{"formula": "Rb2K2Ni2O5", "sg": "P2_1/c", "xc": "PBE+U", "largest spin moment on one atom [μB]": 1.960}
{"formula": "lead ferrotantalate", "sg": "P4/mmm", "case": "+0.8% biaxial strain in the (001) plane", "observed": "unstrained Pb2FeTaO6 (alloy, R3m): ordered moment = 3.08 μB (for Fe, 10 K, neutron powder diffraction)", "xc": "HSE06", "remark": "not the ground state", "largest spin moment on one atom [μB]": 4.052}